rhombohedral indium sulfide (In2S3) [R-3c] | r2SCANh | calculated energy band gap: 1.63 eV [experimental value: In2S3 (I41/amd): band gap = 2.12 eV (powder, optical characterisation)]
La2Mn3CoGe4 [C222] | DFT (r2SCAN) | calculated energy band gap: 0.00 eV